In experiments on YNbO4 (C2/c), the volume is 12.22 Å³/atom (diffraction). We ran HSE06 on YNbO4 (I41/amd) and found that its volume is 14 Å^3/atom. We ran HSE06 on Ca2PtH4 (I4/mmm) and found that its volume is 12 Å^3/atom. We ran PBEsol on BaCaTe2 (P4/mmm) and found that its volume is 37 Å^3/atom. We ran SevenNet-0 (machine-learned potential) on TiTa2Sb (P42/mmc) and found that its volume is 18 Å^3/atom. We ran HSE12s+SOC on CaTiGa (P4/nmm) and found that its volume is 23 Å^3/atom. We ran rVV10 on KPd2P2 (I4/mmm) and found that its volume is 22 Å^3/atom. We ran BLYP on Zr3Ga5 (Pmmm) and found that its volume is 19 Å^3/atom. We ran LDA on TiTaNb (I4mm) and found that its volume is 17 Å^3/atom.